{"compound": "Ga3P2As(100)", "space_group": "I-4m2, #119", "system": "t_film = 7.8 Å", "method": "HSE06@PBE", "calculated band gap E_g [eV]": 1.7}
{"compound": "alpha-zinc(II) chloride(110)", "system": "t_film = 8.3 Å", "method": "AM05", "E_surf [J m⁻²]": 0.3}
{"compound": "NaBiSe2 (sodium bismuth selenide)", "space_group": "R3m, #160", "system": "(11-20) surface, t_film = 4.9 Å", "method": "DFT-PBEsol", "ionisation energy [eV]": 5.4}
{"compound": "Pd2SnGe", "space_group": "Pmn21", "method": "DFT (LDA)", "formation energy per atom [eV per atom]": -0.5}
{"compound": "NaLiTaNbO6", "space_group": "C2", "method": "DFT-PBE", "mean atomic volume [Å³ per atom]": 13}
{"compound": "HfTaMoNb2C5", "space_group": "Imm2, #44", "method": "PET-MAD-S 1.6 (machine-learned potential)", "remark": "doubtful: the cell and its end members may not have kept one structure", "mixing enthalpy with respect to Imm2 HfTa2Nb2C5 and Imm2 HfMo2Nb2C5 [meV atom⁻¹]": -3.480}
{"compound": "Zr4Al2CN", "space_group": "P-3m1, #164", "system": "phosphorus-on-carbon substitution (P_C), 1 out of 4", "method": "WC", "near-Fermi-level density of states (DOS, window half-width ≈ 0.4 eV) [states/eV per atom]": 0.392}
{"compound": "bcc molybdenum(110)", "system": "t_film = 20.1 Å", "method": "DFT-r2SCAN", "work function [eV]": 4.6, "lab value": "work function 4.95 eV ((110) face)"}